Relaxed structures from a DFT study of interstitial Ag in Dy2O3 (Ia-3)

They can include metastable forms and reference structures, such as a clean host or a free molecule. Learned potentials proposed many of the starting structures, and made any amorphous part.

A periodic cell (AgDy64O96, charge -1), relaxed in r2SCAN:
161
Lattice="-10.5989 -10.5989 0 -10.5989 0 -10.5989 0 -10.5989 -10.5989" pbc="T T T"
O -12.124 -11.997 -20.005
O -14.877 -14.405 -19.831
O -17.281 -16.955 -19.721
Dy -13.601 -15.837 -18.61
Dy -12.915 -10.588 -18.539
Dy -15.892 -13.247 -18.227
Dy -10.607 -7.964 -18.23
O -17.279 -14.843 -17.404
O -14.543 -11.641 -17.389
O -9.23 -9.546 -17.4
O -16.958 -19.707 -17.283
O -14.874 -17.322 -17.324
O -11.63 -12.093 -17.232
O -14.403 -14.505 -16.95
O -19.704 -17.262 -16.949
O -12.084 -9.214 -16.933
Dy -13.261 -18.068 -15.968
Dy -15.903 -15.877 -15.912
Dy -10.584 -15.86 -15.906
Dy -18.548 -13.626 -15.88
Dy -13.245 -12.898 -15.902
Dy -15.889 -10.597 -15.891
Dy -10.597 -10.591 -15.901
Dy -5.318 -10.598 -15.873
Dy -7.948 -8.284 -15.904
O -14.55 -19.657 -15.052
O -17.383 -17.268 -14.856
O -12.086 -14.5 -14.856
O -14.382 -9.224 -14.857
O -9.098 -11.962 -14.849
O -11.637 -17.35 -14.561
O -16.934 -14.397 -14.525
O -14.842 -12.092 -14.523
O -9.551 -9.092 -14.531
O -11.632 -6.785 -14.535
O -14.517 -16.887 -14.423
O -19.815 -14.878 -14.394
O -9.221 -14.837 -14.392
O -11.964 -11.629 -14.398
O -6.681 -9.554 -14.39
Dy -15.875 -18.549 -13.609
Dy -10.598 -13.233 -13.592
Dy -12.892 -15.879 -13.258
Dy -13.579 -10.598 -13.251
Dy -18.2 -15.898 -13.245
Dy -8.303 -10.592 -13.246
Dy -12.88 -5.327 -13.239
Dy -10.628 -18.603 -12.99
Dy -5.338 -13.265 -12.865
Dy -15.876 -13.246 -12.909
Dy -10.587 -7.955 -12.906
Dy -2.982 -10.788 -12.828
O -9.244 -16.979 -12.134
O -14.505 -14.844 -12.092
O -17.201 -11.628 -12.104
O -6.731 -11.638 -12.084
O -11.956 -9.574 -12.1
O -9.198 -6.377 -12.096
O -12.029 -19.999 -12.042
O -11.628 -14.389 -11.975
O -19.953 -12.143 -11.993
O -9.569 -12.094 -11.958
O -14.84 -9.101 -11.974
O -6.314 -6.788 -11.97
O -11.52 -4.047 -12.012
O -4.281 -9.128 -11.937
O -12.104 -17.237 -11.662
O -17.366 -14.527 -11.648
O -6.82 -14.54 -11.637
O -14.375 -11.967 -11.641
O -9.092 -9.226 -11.633
O -12.084 -6.732 -11.644
O -4.073 -12.084 -11.412
Dy -13.111 -2.93 -10.725
Dy -7.982 -18.246 -10.633
Dy -15.884 -15.888 -10.606
Dy -10.597 -15.924 -10.634
Dy -13.237 -13.588 -10.605
Dy -18.508 -12.919 -10.579
Dy -7.969 -12.911 -10.593
Dy -15.883 -10.596 -10.602
Dy -10.591 -10.589 -10.591
Dy -5.385 -10.572 -10.556
Dy -13.242 -8.299 -10.603
Dy -2.638 -8.249 -10.566
Dy -7.926 -7.595 -10.606
Dy -10.576 -5.351 -10.575
Dy -15.881 -5.291 -10.601
O -9.11 -14.539 -9.565
O -12.09 -11.97 -9.551
O -17.397 -9.231 -9.574
O -14.401 -6.674 -9.577
O -6.819 -9.188 -9.515
O -3.8 -6.639 -9.534
O -9.081 -3.939 -9.547
O -11.624 -9.091 -9.253
O -9.556 -17.403 -9.245
O -14.846 -14.382 -9.227
O -16.92 -12.074 -9.22
O -6.394 -12.089 -9.204
O -1.064 -9.127 -9.231
O -9.491 -6.804 -9.222
O -11.97 -14.87 -9.123
O -9.235 -11.644 -9.069
O -14.52 -9.553 -9.095
O -3.95 -9.531 -9.085
O -6.649 -6.318 -9.104
O -11.948 -4.244 -9.147
O -9.242 -1.064 -9.138
Dy -10.601 -13.279 -8.316
Dy -15.906 -7.944 -8.3
Dy -5.289 -7.924 -8.279
Dy -10.592 -2.638 -8.279
Dy -8.291 -15.911 -7.966
Dy -18.235 -10.596 -7.976
Dy -12.904 -10.587 -7.963
Dy -7.572 -10.586 -7.963
Dy -2.984 -5.292 -7.954
Dy -8.265 -5.279 -7.948
Dy -10.593 -7.884 -7.638
Dy -5.311 -2.636 -7.617
O -9.144 -9.427 -6.915
O -14.532 -11.65 -6.795
O -1.367 -6.332 -6.801
O -11.956 -6.248 -6.832
O -6.654 -4.247 -6.787
O -9.55 -14.399 -6.679
O -11.61 -12.12 -6.68
O -6.302 -9.097 -6.666
O -4.25 -6.775 -6.665
O -9.525 -3.778 -6.665
O -12.087 -9.11 -6.499
O -3.807 -3.92 -6.356
O -6.812 -1.366 -6.361
O -6.836 -11.952 -6.312
O -9.088 -6.627 -6.336
Dy -10.226 -10.707 -5.536
Dy -10.587 -15.871 -5.286
Dy -13.292 -12.944 -5.335
Dy -7.895 -8.232 -5.319
Dy -2.639 -7.599 -5.306
Dy -5.289 -5.286 -5.281
Dy -7.942 -2.978 -5.294
Ag -12.615 -10.227 -4.585
O -6.771 -6.651 -4.253
O -9.119 -12.011 -4.229
O -1.493 -3.844 -4.231
O -9.459 -9.128 -4.025
O -6.352 -3.806 -3.923
O -4.222 -1.512 -3.854
O -6.634 -9.532 -3.806
O -3.916 -6.351 -3.816
Dy -5.279 -7.944 -2.985
Dy -10.647 -13.217 -2.83
Dy -8.247 -10.598 -2.648
Dy -7.618 -5.311 -2.645
O -3.905 -4.267 -1.522
O -1.452 -1.494 -1.533
O -6.359 -6.809 -1.378
O -9.146 -9.266 -1.106
Dy -0.146 -0.174 -0.166

A periodic cell (AgDy64O96, charge -3, atomic moments summing to 1.3 μB), relaxed in r2SCAN with forces of up to 0.12 eV/Å left:
161
Lattice="-10.5989 -10.5989 0 -10.5989 0 -10.5989 0 -10.5989 -10.5989" pbc="T T T"
O -12.108 -11.979 -20.106
O -14.793 -14.412 -19.834
O -17.238 -16.911 -19.672
Dy -13.543 -15.903 -18.521
Dy -12.917 -10.608 -18.523
Dy -15.875 -13.267 -18.245
Dy -10.584 -7.948 -18.201
O -17.232 -14.85 -17.369
O -9.216 -9.547 -17.394
O -16.929 -19.695 -17.255
O -14.811 -17.424 -17.259
O -11.616 -12.086 -17.261
O -14.537 -11.67 -17.349
O -19.678 -17.274 -16.926
O -14.377 -14.545 -16.938
O -12.072 -9.239 -16.94
Dy -13.23 -18.226 -15.891
Dy -21.166 -15.878 -15.901
Dy -15.876 -15.938 -15.905
Dy -13.19 -12.95 -15.895
Dy -10.574 -10.601 -15.889
Dy -7.934 -8.302 -15.893
Dy -18.408 -13.496 -15.797
Dy -15.984 -10.767 -15.796
O -14.393 -19.841 -14.851
O -17.37 -17.33 -14.858
O -9.069 -11.96 -14.861
O -12.05 -14.561 -14.834
O -14.414 -9.189 -14.817
O -11.675 -17.428 -14.506
O -16.866 -14.584 -14.499
O -14.65 -12.13 -14.515
O -17.34 -11.928 -14.517
O -9.521 -9.116 -14.522
O -11.597 -6.825 -14.522
O -14.512 -16.978 -14.394
O -19.808 -14.892 -14.376
O -9.19 -14.801 -14.389
O -11.896 -11.645 -14.398
O -6.655 -9.574 -14.395
Dy -15.882 -18.567 -13.593
Dy -10.57 -13.253 -13.582
Dy -18.177 -15.93 -13.257
Dy -12.914 -15.908 -13.234
Dy -13.553 -10.607 -13.25
Dy -8.27 -10.61 -13.246
Dy -2.987 -10.609 -13.248
Dy -12.889 -5.368 -13.175
Dy -16.034 -13.118 -13.026
Dy -10.482 -18.542 -12.939
Dy -5.302 -13.266 -12.918
Dy -10.553 -7.952 -12.896
O -11.97 -20.173 -12.104
O -14.536 -14.856 -12.121
O -6.653 -11.638 -12.107
O -11.917 -9.559 -12.113
O -9.174 -6.363 -12.072
O -9.212 -16.857 -11.973
O -11.654 -14.385 -11.973
O -20.214 -12.198 -11.954
O -9.529 -12.102 -11.974
O -14.76 -9.151 -11.964
O -4.244 -9.103 -11.966
O -6.315 -6.82 -11.969
O -17.371 -11.684 -11.899
O -11.649 -3.846 -11.944
O -6.771 -14.535 -11.667
O -14.465 -11.952 -11.665
O -12.074 -17.275 -11.636
O -17.425 -14.542 -11.642
O -3.787 -11.962 -11.637
O -9.057 -9.24 -11.635
O -11.941 -6.692 -11.584
Dy -13.297 -13.564 -10.653
Dy -15.97 -10.523 -10.67
Dy -15.886 -15.882 -10.637
Dy -10.611 -15.877 -10.583
Dy -7.923 -12.938 -10.616
Dy -10.587 -10.602 -10.604
Dy -5.287 -10.607 -10.602
Dy -2.625 -8.298 -10.613
Dy -13.25 -8.236 -10.641
Dy -7.917 -7.612 -10.591
Dy -15.816 -5.329 -10.644
Dy -10.544 -5.297 -10.589
Dy -13.226 -2.984 -10.591
Dy -7.969 -18.14 -10.512
Dy -18.542 -12.926 -10.532
O -12.101 -11.96 -9.607
O -3.805 -6.686 -9.58
O -9.093 -14.515 -9.54
O -17.405 -9.179 -9.499
O -6.771 -9.229 -9.537
O -14.358 -6.67 -9.476
O -9.089 -3.944 -9.493
O -14.867 -14.395 -9.26
O -6.314 -12.115 -9.288
O -11.628 -9.11 -9.25
O -9.568 -17.346 -9.164
O -16.941 -12.056 -9.189
O -1.054 -9.111 -9.206
O -9.524 -6.812 -9.228
O -11.99 -14.816 -9.11
O -9.222 -11.647 -9.111
O -3.924 -9.565 -9.087
O -14.543 -9.533 -9.123
O -6.649 -6.358 -9.089
O -11.936 -4.263 -9.089
O -9.233 -1.055 -9.072
Dy -10.598 -13.249 -8.292
Dy -5.293 -7.973 -8.255
Dy -15.877 -7.939 -8.278
Dy -10.59 -2.664 -8.258
Dy -12.94 -10.596 -8.008
Dy -7.622 -10.589 -7.956
Dy -2.983 -5.295 -7.996
Dy -8.273 -15.853 -7.906
Dy -18.196 -10.585 -7.948
Dy -8.272 -5.306 -7.946
Dy -10.613 -7.964 -7.64
Dy -5.295 -2.622 -7.637
O -14.545 -11.622 -6.809
O -9.257 -9.547 -6.808
O -11.932 -6.357 -6.766
O -1.351 -6.338 -6.82
O -6.669 -4.209 -6.843
O -9.55 -14.399 -6.679
O -11.726 -12.128 -6.731
O -4.214 -6.796 -6.727
O -6.793 -12.011 -6.553
O -6.378 -9.127 -6.56
O -9.543 -3.825 -6.639
O -12.145 -9.233 -6.407
O -9.088 -6.685 -6.398
O -3.775 -3.901 -6.44
O -6.793 -1.355 -6.337
Dy -5.266 -5.267 -5.366
Dy -13.275 -12.927 -5.322
Dy -15.89 -10.603 -5.3
Dy -10.671 -10.641 -5.345
Dy -8.036 -8.208 -5.277
Dy -2.612 -7.591 -5.347
Dy -7.933 -2.982 -5.303
Dy -10.527 -5.372 -5.214
O -9.381 -12.148 -4.411
O -6.606 -6.65 -4.359
O -1.512 -3.957 -4.278
O -3.77 -6.162 -4.009
O -6.33 -3.803 -3.958
O -9.64 -9.328 -3.934
O -4.28 -1.506 -3.944
O -12.05 -11.682 -3.82
Dy -10.689 -13.329 -3.029
Dy -4.876 -7.691 -2.867
Dy -8.331 -11.02 -2.781
Dy -7.617 -5.386 -2.723
Ag -7.33 -8.61 -2.546
O -3.893 -4.187 -1.511
O -6.336 -6.741 -1.349
O -9.189 -9.17 -0.886
Dy -10.598 -10.597 -0.013

A periodic cell (AgDy64O96, charge -2, atomic moments summing to 0.7 μB), relaxed in r2SCAN:
161
Lattice="-10.5989 -10.5989 0 -10.5989 0 -10.5989 0 -10.5989 -10.5989" pbc="T T T"
O -12.113 -11.969 -20.113
O -14.808 -14.405 -19.839
O -17.245 -16.911 -19.689
Dy -13.561 -15.891 -18.533
Dy -12.921 -10.598 -18.522
Dy -15.884 -13.259 -18.243
Dy -10.587 -7.938 -18.208
O -17.238 -14.844 -17.373
O -14.546 -11.656 -17.35
O -9.223 -9.541 -17.395
O -16.934 -19.69 -17.259
O -14.814 -17.416 -17.258
O -11.625 -12.077 -17.264
O -19.686 -17.264 -16.94
O -14.383 -14.533 -16.944
O -12.082 -9.224 -16.939
Dy -13.23 -18.213 -15.891
Dy -15.882 -15.926 -15.905
Dy -10.594 -15.901 -15.875
Dy -13.207 -12.927 -15.9
Dy -10.582 -10.59 -15.89
Dy -7.939 -8.29 -15.899
Dy -18.415 -13.482 -15.797
Dy -15.982 -10.767 -15.792
O -14.393 -19.827 -14.854
O -17.374 -17.318 -14.858
O -9.08 -11.967 -14.859
O -12.072 -14.54 -14.846
O -14.433 -9.177 -14.803
O -11.618 -17.408 -14.518
O -16.872 -14.57 -14.503
O -14.661 -12.115 -14.513
O -17.344 -11.911 -14.51
O -9.525 -9.106 -14.525
O -11.613 -6.812 -14.522
O -14.501 -16.97 -14.399
O -19.811 -14.872 -14.378
O -9.211 -14.845 -14.398
O -11.904 -11.638 -14.395
O -6.658 -9.564 -14.399
Dy -15.885 -18.553 -13.593
Dy -10.578 -13.246 -13.586
Dy -18.181 -15.916 -13.258
Dy -2.999 -10.599 -13.251
Dy -12.913 -15.896 -13.238
Dy -13.556 -10.602 -13.243
Dy -8.276 -10.6 -13.249
Dy -12.897 -5.358 -13.175
Dy -16.036 -13.114 -13.026
Dy -10.577 -18.596 -12.893
Dy -5.29 -13.238 -12.915
Dy -10.562 -7.943 -12.899
O -11.981 -20.171 -12.089
O -9.22 -16.935 -12.1
O -14.535 -14.847 -12.123
O -6.658 -11.626 -12.104
O -11.927 -9.547 -12.108
O -9.18 -6.355 -12.072
O -11.646 -14.391 -11.978
O -9.536 -12.097 -11.976
O -4.248 -9.093 -11.965
O -6.321 -6.809 -11.967
O -20.214 -12.198 -11.947
O -17.367 -11.671 -11.892
O -14.769 -9.151 -11.948
O -11.654 -3.837 -11.948
O -6.768 -14.513 -11.663
O -14.463 -11.953 -11.663
O -12.079 -17.281 -11.64
O -17.424 -14.529 -11.644
O -3.791 -11.95 -11.638
O -9.065 -9.232 -11.635
O -11.953 -6.682 -11.586
Dy -15.89 -15.869 -10.638
Dy -10.597 -15.882 -10.609
Dy -13.295 -13.566 -10.649
Dy -7.929 -12.917 -10.611
Dy -10.596 -10.592 -10.605
Dy -5.292 -10.594 -10.603
Dy -15.954 -10.541 -10.642
Dy -2.645 -8.292 -10.593
Dy -13.251 -8.229 -10.636
Dy -7.925 -7.604 -10.588
Dy -15.807 -5.327 -10.64
Dy -10.551 -5.288 -10.591
Dy -13.233 -2.977 -10.594
Dy -10.595 -0.008 -10.593
Dy -7.962 -18.164 -10.529
Dy -18.539 -12.926 -10.527
O -9.095 -14.519 -9.564
O -12.1 -11.963 -9.598
O -3.812 -6.675 -9.566
O -17.408 -9.182 -9.507
O -6.775 -9.22 -9.539
O -14.365 -6.663 -9.484
O -9.092 -3.939 -9.488
O -14.86 -14.39 -9.25
O -6.318 -12.102 -9.286
O -9.564 -17.352 -9.202
O -16.944 -12.059 -9.181
O -11.633 -9.099 -9.244
O -1.054 -9.107 -9.209
O -9.529 -6.8 -9.213
O -11.976 -14.84 -9.132
O -9.226 -11.649 -9.116
O -3.929 -9.553 -9.086
O -14.539 -9.526 -9.114
O -6.656 -6.343 -9.087
O -11.946 -4.252 -9.093
O -9.234 -1.047 -9.074
Dy -10.599 -13.25 -8.292
Dy -5.299 -7.958 -8.266
Dy -15.882 -7.933 -8.279
Dy -10.6 -2.648 -8.27
Dy -12.934 -10.593 -8.002
Dy -7.621 -10.598 -7.973
Dy -2.986 -5.287 -7.983
Dy -8.274 -15.848 -7.916
Dy -18.2 -10.58 -7.943
Dy -8.28 -5.301 -7.939
Dy -10.619 -7.954 -7.633
Dy -5.295 -2.622 -7.626
O -14.537 -11.624 -6.805
O -9.25 -9.539 -6.82
O -11.949 -6.337 -6.783
O -1.36 -6.335 -6.812
O -6.679 -4.211 -6.832
O -9.553 -14.393 -6.683
O -11.702 -12.101 -6.715
O -4.239 -6.789 -6.714
O -6.375 -9.123 -6.578
O -9.56 -3.805 -6.65
O -6.798 -12 -6.548
O -12.137 -9.221 -6.398
O -3.798 -3.908 -6.407
O -9.108 -6.67 -6.341
O -6.797 -1.355 -6.332
Dy -5.298 -5.278 -5.358
Dy -10.568 -15.868 -5.302
Dy -13.269 -12.918 -5.319
Dy -15.891 -10.592 -5.305
Dy -10.665 -10.611 -5.332
Dy -7.993 -8.243 -5.347
Dy -2.624 -7.584 -5.336
Dy -7.939 -2.982 -5.304
O -9.376 -12.106 -4.392
O -6.762 -6.605 -4.319
O -1.512 -3.946 -4.272
O -9.59 -9.185 -3.961
O -3.806 -6.162 -3.994
O -6.331 -3.781 -3.947
O -4.269 -1.49 -3.94
O -12.037 -11.65 -3.817
Dy -10.688 -13.317 -3.029
Dy -8.323 -11.014 -2.752
Dy -4.86 -7.684 -2.823
Dy -7.584 -5.283 -2.663
Ag -7.312 -8.613 -2.576
O -3.899 -4.178 -1.514
O -6.355 -6.724 -1.352
O -9.184 -9.195 -0.927

A periodic cell (AgDy64O96, atomic moments summing to 0.8 μB), relaxed in r2SCAN:
161
Lattice="-10.5989 -10.5989 0 -10.5989 0 -10.5989 0 -10.5989 -10.5989" pbc="T T T"
O -12.009 -11.955 -20.274
O -14.975 -14.489 -19.841
O -17.285 -16.956 -19.707
Dy -13.633 -15.999 -18.551
Ag -13.242 -13.255 -18.541
Dy -12.864 -10.5 -18.544
Dy -15.997 -13.253 -18.164
Dy -10.578 -7.929 -18.198
O -17.311 -14.867 -17.373
O -9.212 -9.541 -17.389
O -16.936 -19.71 -17.264
O -14.872 -17.424 -17.264
O -11.518 -12.004 -17.255
O -14.542 -11.522 -17.307
O -19.691 -17.269 -16.938
O -12.074 -9.186 -16.929
O -14.492 -14.542 -16.818
Dy -13.254 -18.216 -15.883
Dy -15.93 -15.925 -15.876
Dy -10.627 -15.87 -15.926
Dy -18.568 -13.598 -15.878
Dy -10.577 -10.567 -15.872
Dy -7.936 -8.293 -15.888
Dy -10.595 -5.303 -15.894
Dy -13.252 -12.865 -15.798
O -14.398 -19.837 -14.843
O -17.409 -17.293 -14.815
O -12.099 -14.499 -14.836
O -9.088 -11.964 -14.837
O -14.408 -9.212 -14.841
O -11.646 -17.373 -14.54
O -16.956 -14.408 -14.511
O -14.868 -12.073 -14.486
O -9.515 -9.087 -14.504
O -11.639 -6.806 -14.528
O -14.533 -16.96 -14.388
O -19.827 -14.858 -14.391
O -9.241 -14.851 -14.423
O -11.965 -11.625 -14.373
O -6.657 -9.569 -14.397
Dy -15.895 -18.565 -13.571
Dy -10.584 -13.243 -13.581
Dy -12.911 -15.892 -13.251
Dy -12.899 -5.32 -13.269
Dy -18.204 -15.908 -13.236
Dy -13.599 -10.578 -13.228
Dy -8.271 -10.602 -13.232
Dy -2.987 -10.605 -13.245
Dy -10.603 -18.531 -12.926
Dy -15.903 -13.252 -12.897
Dy -5.314 -13.254 -12.916
Dy -10.589 -7.962 -12.905
O -11.964 -20.136 -12.109
O -9.241 -16.928 -12.1
O -14.524 -14.85 -12.094
O -17.269 -11.639 -12.106
O -6.657 -11.646 -12.074
O -11.965 -9.561 -12.086
O -9.204 -6.383 -12.11
O -11.645 -14.392 -11.969
O -20.14 -12.089 -11.986
O -9.544 -12.099 -11.96
O -14.858 -9.092 -11.97
O -4.252 -9.124 -11.957
O -6.33 -6.8 -11.957
O -11.63 -3.824 -12.011
O -12.099 -17.259 -11.654
O -6.81 -14.533 -11.66
O -3.799 -11.998 -11.66
O -12.089 -6.686 -11.657
O -17.386 -14.532 -11.636
O -14.403 -11.965 -11.632
O -9.098 -9.241 -11.629
Dy -13.244 -3.034 -10.697
Dy -7.962 -18.204 -10.609
Dy -10.605 -15.889 -10.603
Dy -13.25 -13.587 -10.595
Dy -18.528 -12.898 -10.62
Dy -7.946 -12.911 -10.592
Dy -15.902 -10.595 -10.603
Dy -10.595 -10.605 -10.589
Dy -5.272 -10.626 -10.572
Dy -13.245 -8.3 -10.603
Dy -2.644 -8.282 -10.613
Dy -7.933 -7.627 -10.595
Dy -10.573 -5.321 -10.631
Dy -5.29 -5.303 -10.593
O -9.104 -14.524 -9.551
O -12.095 -11.973 -9.552
O -17.405 -9.228 -9.559
O -6.774 -9.241 -9.552
O -14.424 -6.711 -9.568
O -3.793 -6.67 -9.553
O -9.074 -3.933 -9.573
O -9.561 -17.386 -9.233
O -14.851 -14.402 -9.225
O -16.932 -12.093 -9.233
O -6.36 -12.099 -9.2
O -11.647 -9.104 -9.224
O -1.026 -9.074 -9.232
O -9.537 -6.811 -9.234
O -11.955 -4.38 -9.194
O -11.973 -14.851 -9.103
O -9.228 -11.645 -9.093
O -14.532 -9.566 -9.104
O -3.9 -9.538 -9.098
O -6.66 -6.354 -9.098
O -9.187 -1.031 -9.124
Dy -10.602 -13.25 -8.288
Dy -15.919 -7.969 -8.299
Dy -5.293 -7.952 -8.287
Dy -10.498 -2.646 -8.333
Dy -8.3 -15.903 -7.953
Dy -12.91 -10.602 -7.951
Dy -8.281 -5.314 -7.955
Dy -18.197 -10.594 -7.945
Dy -7.616 -10.584 -7.944
Dy -2.989 -5.296 -7.948
Dy -10.605 -7.946 -7.612
Dy -5.296 -2.648 -7.611
O -14.524 -11.646 -6.795
O -9.238 -9.544 -6.8
O -11.998 -6.362 -6.8
O -1.366 -6.332 -6.794
O -6.67 -4.253 -6.805
O -9.566 -14.403 -6.665
O -11.646 -12.095 -6.673
O -6.361 -9.088 -6.665
O -4.252 -6.794 -6.674
O -9.536 -3.799 -6.699
O -6.824 -11.965 -6.326
O -12.105 -9.229 -6.345
O -9.124 -6.657 -6.347
O -3.803 -3.925 -6.347
O -6.794 -1.374 -6.348
Dy -13.247 -12.91 -5.303
Dy -10.608 -10.595 -5.306
Dy -5.325 -10.577 -5.269
Dy -7.965 -8.271 -5.303
Dy -2.654 -7.598 -5.295
Dy -5.303 -5.293 -5.309
Dy -7.952 -2.987 -5.306
Dy -5.293 -0.009 -5.296
O -9.111 -11.965 -4.262
O -6.8 -6.657 -4.269
O -1.495 -3.933 -4.266
O -9.569 -9.098 -3.942
O -6.354 -3.799 -3.938
O -4.253 -1.506 -3.929
O -11.973 -11.647 -3.805
O -6.694 -9.516 -3.789
O -3.933 -6.337 -3.812
Dy -10.595 -13.245 -3.001
Dy -5.309 -7.936 -2.993
Dy -8.293 -10.589 -2.663
Dy -7.627 -5.295 -2.666
O -3.933 -4.273 -1.524
O -6.382 -6.81 -1.394
O -9.088 -9.204 -1.083
Dy -10.568 -10.573 -0.022
Dy -5.321 -5.33 -0.026

A periodic cell (AgDy64O96, charge +2, atomic moments summing to 0.9 μB), relaxed in r2SCAN:
161
Lattice="-10.5989 -10.5989 0 -10.5989 0 -10.5989 0 -10.5989 -10.5989" pbc="T T T"
O -12.166 -11.994 -20.05
O -14.884 -14.438 -19.873
O -17.278 -16.944 -19.714
Dy -13.619 -16.081 -18.586
Ag -13.249 -13.249 -18.548
Dy -12.879 -10.416 -18.51
Dy -16.072 -13.283 -18.24
Dy -10.568 -7.919 -18.189
O -14.5 -11.727 -17.454
O -17.283 -14.885 -17.377
O -9.219 -9.553 -17.382
O -16.944 -19.701 -17.272
O -14.861 -17.405 -17.276
O -11.613 -12.059 -17.223
O -14.332 -14.504 -17.046
O -19.695 -17.269 -16.937
O -12.061 -9.183 -16.902
Dy -13.241 -18.225 -15.887
Dy -15.903 -15.915 -15.875
Dy -18.569 -13.599 -15.879
Dy -10.561 -10.571 -15.859
Dy -7.936 -8.286 -15.893
Dy -13.203 -12.874 -15.732
O -17.367 -17.252 -14.87
O -14.406 -9.24 -14.881
O -14.401 -19.821 -14.85
O -12.1 -14.523 -14.835
O -9.086 -11.963 -14.835
O -11.643 -17.393 -14.536
O -16.924 -14.401 -14.534
O -14.857 -12.083 -14.518
O -9.535 -9.08 -14.508
O -11.637 -6.793 -14.514
O -14.519 -16.936 -14.411
O -19.818 -14.854 -14.397
O -9.236 -14.86 -14.408
O -11.954 -11.636 -14.358
O -6.663 -9.539 -14.399
Dy -15.892 -18.548 -13.583
Dy -10.566 -13.253 -13.562
Dy -2.994 -10.595 -13.265
Dy -12.898 -5.324 -13.272
Dy -18.197 -15.893 -13.245
Dy -12.904 -15.902 -13.232
Dy -13.599 -10.574 -13.225
Dy -8.277 -10.581 -13.233
Dy -10.605 -18.548 -12.914
Dy -15.898 -13.248 -12.896
Dy -5.332 -13.244 -12.935
Dy -10.592 -7.942 -12.892
O -11.978 -20.16 -12.086
O -9.235 -16.958 -12.099
O -14.525 -14.852 -12.099
O -17.278 -11.643 -12.1
O -6.663 -11.637 -12.089
O -11.97 -9.542 -12.1
O -9.232 -6.311 -12.072
O -11.636 -14.406 -11.967
O -20.173 -12.096 -11.963
O -9.548 -12.084 -11.968
O -14.86 -9.106 -11.983
O -4.255 -9.105 -11.962
O -6.351 -6.792 -11.976
O -11.64 -3.816 -11.979
O -17.395 -14.521 -11.65
O -6.812 -14.535 -11.662
O -3.798 -11.975 -11.662
O -12.097 -17.275 -11.648
O -14.404 -11.968 -11.647
O -9.104 -9.213 -11.635
O -12.092 -6.659 -11.616
Dy -13.294 -3.025 -10.765
Dy -7.963 -18.212 -10.604
Dy -15.892 -15.893 -10.596
Dy -10.602 -15.897 -10.597
Dy -13.244 -13.587 -10.596
Dy -18.527 -12.898 -10.618
Dy -7.966 -12.911 -10.612
Dy -15.899 -10.605 -10.599
Dy -10.601 -10.598 -10.594
Dy -5.298 -10.595 -10.596
Dy -13.248 -8.314 -10.61
Dy -2.657 -8.273 -10.611
Dy -7.943 -7.604 -10.595
Dy -10.576 -5.306 -10.604
O -9.1 -14.528 -9.553
O -12.096 -11.969 -9.554
O -17.401 -9.228 -9.56
O -6.789 -9.228 -9.557
O -14.436 -6.715 -9.595
O -3.807 -6.667 -9.558
O -9.093 -3.917 -9.54
O -9.553 -17.395 -9.225
O -14.852 -14.399 -9.23
O -16.948 -12.095 -9.23
O -6.369 -12.098 -9.236
O -11.649 -9.101 -9.226
O -1.037 -9.092 -9.222
O -9.559 -6.784 -9.224
O -11.969 -14.852 -9.104
O -9.231 -11.642 -9.108
O -14.533 -9.564 -9.108
O -3.92 -9.535 -9.081
O -6.672 -6.343 -9.103
O -9.214 -1.013 -9.12
O -11.997 -4.171 -9.044
Dy -10.601 -13.247 -8.289
Dy -15.929 -7.98 -8.309
Dy -5.304 -7.932 -8.288
Dy -10.425 -2.616 -8.258
Dy -8.305 -15.908 -7.956
Dy -7.627 -10.583 -7.961
Dy -2.988 -5.294 -7.951
Dy -18.193 -10.59 -7.942
Dy -12.911 -10.605 -7.947
Dy -8.271 -5.316 -7.937
Dy -10.594 -7.966 -7.611
Dy -5.297 -2.651 -7.609
O -14.528 -11.645 -6.794
O -9.226 -9.556 -6.795
O -11.979 -6.364 -6.817
O -1.366 -6.335 -6.791
O -6.667 -4.256 -6.79
O -9.549 -14.403 -6.669
O -11.645 -12.098 -6.669
O -6.34 -9.114 -6.674
O -4.249 -6.797 -6.672
O -9.529 -3.801 -6.662
O -6.805 -11.981 -6.359
O -12.092 -9.232 -6.341
O -9.11 -6.671 -6.342
O -3.803 -3.93 -6.344
O -6.798 -1.371 -6.345
Dy -10.598 -15.892 -5.299
Dy -13.253 -12.911 -5.302
Dy -15.896 -10.6 -5.302
Dy -10.605 -10.604 -5.302
Dy -5.322 -10.592 -5.295
Dy -7.955 -8.294 -5.303
Dy -2.65 -7.585 -5.288
Dy -10.601 -5.303 -5.302
Dy -5.297 -5.301 -5.305
Dy -7.932 -2.987 -5.287
O -6.794 -6.685 -4.264
O -1.494 -3.931 -4.252
O -9.102 -11.976 -4.248
O -9.547 -9.107 -3.922
O -6.351 -3.815 -3.93
O -4.262 -1.493 -3.931
O -11.972 -11.646 -3.799
O -6.667 -9.587 -3.826
O -3.929 -6.357 -3.798
Dy -10.599 -13.249 -3.003
Dy -5.306 -7.957 -3.006
Dy -8.3 -10.605 -2.654
Dy -7.622 -5.318 -2.665
O -3.945 -4.262 -1.54
O -6.364 -6.818 -1.39
O -9.13 -9.245 -1.028
Dy -10.594 -10.582 -0.023
Dy -5.337 -5.327 -0.039
